Computed values

formula, symmetry, system, method, remark, result, measured
tetragonal Ru2VZn, "P4/mmm, no. 123", -, GGA-PBEsol, -, "resistivity times mean free path, ρλ (mean over directions) 9.249 10⁻¹⁶ Ω m²; resistivity times mean free path, ρλ (in the basal plane) 7.870 10⁻¹⁶ Ω m²; resistivity times mean free path, ρλ (along c) 14.24 10⁻¹⁶ Ω m²; Poisson's ratio (Hill average) 0.332; longitudinal speed of sound in a polycrystal 6.025 km/s; transverse speed of sound in a polycrystal 3.022 km/s", -
cubic La3P4Y, "Pm-3m, no. 221", -, PET-OMAD-S (machine-learned potential), -, energy of formation -1.45 eV per atom, -
cubic AlNiP, "F-43m, no. 216", -, SG4, -, elastic constant C44 77.57 GPa; Poisson's ratio (Hill average) 0.351; longitudinal speed of sound in a polycrystal 6.690 km/s; transverse speed of sound in a polycrystal 3.203 km/s; elastic Debye temperature 453.0 K, -
cubic Be5Pt, "F-43m, no. 216", -, HSE12, -, calculated smallest direct gap 1.198 eV, -
orthorhombic Cd2MgO3, "Immm, no. 71", -, N12, -, volume 11.8 Å³ per atom, -
orthorhombic MoN3Y, "Pmc21, no. 26", -, r²SCAN, -, calculated smallest direct gap 1.856 eV, -
C40 chromium disilicide, -, -1% biaxial strain in the (0001) plane, GGA-PBEsol, without LO-TO splitting, top optical phonon 491 cm⁻¹, "unstrained CrSi2 (P6422): highest zone-centre phonon = 456 cm⁻¹ (single crystal, 295 K, circularly polarised Raman)"
trigonal Al3In3P2Sb4, "P3m1, no. 156", at 3 GPa, DFT-LDA, -, volume 27.0 Å³ per atom, -
triclinic ordered ZnAl0.25Ga0.75PO, "P1, no. 1", -, MACE-MPA-0 (machine-learned potential), -, transverse speed of sound in a polycrystal 2.840 km/s; elastic Debye temperature 377.4 K, -
orthorhombic Mo7Nb, "Cmmm, no. 65", -, GGA-PBEsol, -, volume 15.6 Å³ per atom, -
rhombohedral HfSe6Sn2, "R-3, no. 148", +3.6% uniaxial strain along [11-20], BEEF-vdW, -, "energy relative to the unstrained cell 7.891 meV/atom; uniaxial stress, positive in tension 2.348 GPa", -
monoclinic Cu2Pd, "C2/m, no. 12", -1.2% uniaxial strain along [100], GGA-PBEsol, without LO-TO splitting, top optical phonon 253 cm⁻¹, -
GaBNAs, P-6m2, +0.5% biaxial strain in the (0001) plane, B3PW91, -, calculated smallest direct gap 1.076 eV, -
halite (sodium chloride), -, +2.4% biaxial strain in the (110) plane, PET-OMAD-S (machine-learned potential), -, "energy relative to the unstrained cell 3.762 meV/atom; mean in-plane stress, positive in tension 1.104 GPa", -
triclinic Cs2KLa3Se3Te3, "P1, no. 1", -, r²SCAN+D3(BJ)-ATM, doubtful: it includes the strain energy of another functional's geometry, energy of formation -1.92 eV per atom, -
rhombohedral AcSe2Tl, "R-3m, no. 166", -, GGA-PBEsol, -, hole mass (harmonic mean over directions) 0.295 m_e; shear modulus (Hill average) 18.93 GPa; Young's modulus (Hill average) 48.67 GPa; elastic constant C11 67.77 GPa; elastic constant C12 23.46 GPa, -